DFT results

According to HSE06, KMgAs (potassium magnesium arsenide) (P4/nmm, no. 129) has a calculated minimum direct band gap of 1.99 eV.
At the HSE06 level, ZnPtF6 (R-3) shows a calculated minimum direct band gap of 4.37 eV.
At the r2SCAN+rVV10 level, HfTiIr$_2$As$_2$ (hafnium titanium iridium arsenide) (R3m, no. 160) shows a calculated minimum direct band gap of 0.48 eV.
At the HSE06 level, Li2CdSiO4 (Pmn21) shows a calculated minimum direct band gap of 4.91 eV.
According to HSE06, Tl$_2$HgSe$_2$O$_6$ (R$\bar{3}$m, no. 166) has a calculated minimum direct band gap of 3.38 eV.
According to r²SCAN, Ac2CdO4 (P21/c) has a calculated minimum direct band gap of 2.21 eV.
According to r2SCAN+rVV10, In2ZrBr3Cl3 (Cm) has a calculated minimum direct band gap of 2.52 eV.
At the HSE06 level, Na2ZnSiO4 (Pc) shows a calculated minimum direct band gap of 5.30 eV.
According to r2SCAN+rVV10, Tl$_2$SiF$_6$ (P$\bar{3}$m1, no. 164) has a calculated minimum direct band gap of 5.56 eV.
According to HSE06, YHS (P$\bar{6}$m2, no. 187) has a calculated minimum direct band gap of 3.05 eV, a theoretical density of 4.49 g/cm3 and a decomposition energy (negative if stable) of -78 meV per atom.
According to r2SCAN+rVV10, RbNaO (rubidium sodium oxide) (P$\bar{6}$2m, no. 189) has a calculated minimum direct band gap of 2.11 eV.
At the HSE06 level, MoO$_3$ (molybdenum oxide) (Cc, no. 9) shows a calculated minimum direct band gap of 4.00 eV. Experiment gives MoO3 (orthorhombic alpha-MoO3, Pnma) a smallest direct gap of 3.2 eV (nanostructure, diffuse reflectance spectroscopy).
At the HSE06 level, Ba$_2$MnCd$_3$As$_4$ (barium manganese cadmium arsenide) (P2$_1$/m, no. 11) shows a calculated minimum direct band gap of 1.25 eV.
According to HSE06, CsPdBr$_3$ (cesium palladium bromide) (C2/m, no. 12) has a calculated minimum direct band gap of 2.54 eV.
According to HSE06, NaVWO$_6$ (sodium vanadium tungsten oxide) (R3, no. 146) has a calculated minimum direct band gap of 3.48 eV.
At the r²SCAN level, K2Na2BaSb2 (R-3m) shows a calculated minimum direct band gap of 1.36 eV.